formula	space group	case	theory	average volume per atom [Å^3/atom]	measured
ordered Mg0.5Cd0.5Te	P3m1	-	DFT-PBEsol	33.8	-
CSi7	I-42m	-	DFT-r2SCAN	17.1	-
zinc blende BeTe	-	-	LAK	23.4	-
wurtzite InN	P6_3mc	-	DFT-r2SCAN	15.6	volume 15.39 Å³/atom (diffraction)
tetragonal BaO2	I4/mmm	-	DFT-r2SCAN	16.6	volume 16.52 Å³/atom (diffraction)
YPd2Sn	Fm-3m	-	optB88-vdW	19.9	volume 18.96 Å³/atom (diffraction)
KMgH3 (potassium magnesium hydride)	Pm-3m	-	PBE+D3(BJ)	12.4	volume 13.04 Å³/atom (diffraction)
wurtzite ZnO	P6_3mc	+1.2% (0001) biaxial strain	DFT-PBEsol	12.0	unstrained ZnO (P63mc): volume 11.80 Å³/atom (diffraction)